Simulation summary

Calculations on Ag2MgSnS4 (silver magnesium tin sulfide) [I-4] with r2SCAN yield a bulk modulus of 57 GPa. Calculations on 2H-ZnSe with r2SCAN+rVV10 yield a bulk modulus of 67 GPa. When ZnSe (zincblende, F-43m) is measured, the bulk modulus is 62 GPa (ultrasonic). With r2SCAN+rVV10, we obtain for NaLi2P (sodium lithium phosphide) [Fm-3m] a bulk modulus of 42 GPa. With r2SCAN, we obtain for Li2Ca6Sc4O11 [Pmmm] a bulk modulus of 124 GPa. Calculations on PbLa4Ti4O15 (lead lanthanum titanium oxide) [P-3c1] with r2SCAN yield a bulk modulus of 169 GPa. With r2SCAN+U, we obtain for Ni(BrO3)2 [P21] a bulk modulus of 31 GPa. With r2SCAN, we obtain for mullite-type Bi2Al4O9 a bulk modulus of 122 GPa. Measurements on it find a bulk modulus of 122 GPa (synchrotron powder XRD in diamond anvil cell). Calculations on MgAlTi6N8 (magnesium aluminum titanium nitride) [Fm-3m] with r2SCAN yield a bulk modulus of 279 GPa. With r2SCAN, we obtain for intermetallic Li2Ir [P6/mmm] a bulk modulus of 89 GPa. Calculations on β-GaO(OH) [Pmn21] with r2SCAN+rVV10 yield a bulk modulus of 163 GPa. With PBEsol, we obtain for Ti6Si2N [P-62m] a bulk modulus of 171 GPa. Calculations on LiAgGa2Se4 (lithium silver gallium selenide) [I-4] with r2SCAN yield a bulk modulus of 47 GPa. With r2SCAN+rVV10, we obtain for Cs2NiSe16 (cesium nickel selenide) [P-4b2] a bulk modulus of 21 GPa. Calculations on SnNb3O8 [Pmmm] with r2SCAN yield a bulk modulus of 235 GPa. With r2SCAN+rVV10, we obtain for Ga2Se5 (gallium selenide) [Pnn2] a bulk modulus of 29 GPa. With r2SCAN, we obtain for L12 Fe3Ga [Pm-3m] a bulk modulus of 175 GPa.